- Ti2CS MAX phase: PBEsol lattice constant a 3.165 Å, lattice constant c 11.15 Å, density 4.802 g/cm³, mean distance to the nearest neighbour 2.224 Å; vs expt.: a = 3.21, c = 11.2 Å (hexagonal), density 4.62 g/cm³ (theoretical density from lattice parameters)
- TiP-type ZrAs (P63/mmc), at 16 GPa: r2SCAN change in volume -9.816 %
- CrB-type niobium monoboride: PET-OMat-S (machine-learned potential) volume 11.6 Å³/atom; vs expt.: volume 11.39 Å³/atom (diffraction)
- K4BeAs2 (R-3m): PBEsol formation energy -0.38 eV/atom
- zinc-blende aluminum antimonide: PBEsol shear modulus (Hill average) 28.76 GPa, Young's modulus (Hill average) 73.25 GPa, elastic constant C11 80.46 GPa, elastic constant C12 40.57 GPa, elastic constant C44 36.76 GPa, highest zone-centre vibration of the computed cell 335.8 cm⁻¹; vs expt.: shear modulus 33 GPa (polycrystal, 298 K), Young's modulus 79.4 GPa (zincblende, isotropic polycrystal average), C11 89.4 GPa (cubic ZnS structure), C12 44.27 GPa (single crystal, 300 K), C44 41.5 GPa (single crystal, 298 K, adiabatic)
- sodium zinc antimonide (P4/nmm, tetragonal): optB86b-vdW volume 24.3 Å³/atom; vs expt.: volume 24.61 Å³/atom (diffraction)
- Ti2CN (P4/nmm, tetragonal), 2:2 superlattice: PBEsol volume 9.6 Å³/atom
- Ag3Rh (Pm-3m): rSCAN density of states within about 0.4 eV of the Fermi level 0.672 states/eV per atom
- AlBP2 (R3m), +0.8% uniaxial strain along [0001]: PBEsol volume 15.9 Å³/atom
- NaSrP (P-62m, hexagonal): LDA calculated band gap 1.19 eV
- MoSi2C3 (P3m1): PBEsol resistivity times mean free path, ρλ (in the basal plane) 20.57 10⁻¹⁶ Ω m², resistivity times mean free path, ρλ (along c) 99.60 10⁻¹⁶ Ω m², Poisson's ratio (Hill average) 0.265, longitudinal speed of sound in a polycrystal 9.132 km/s, transverse speed of sound in a polycrystal 5.165 km/s, elastic Debye temperature 767.0 K
- B2AsSb (R3m, rhombohedral), -1.5% [0001] uniaxial strain: LDA hole mass (harmonic mean over directions) 0.234 m_e, energy relative to the unstrained cell 3.200 meV/atom, uniaxial stress, positive in tension -4.482 GPa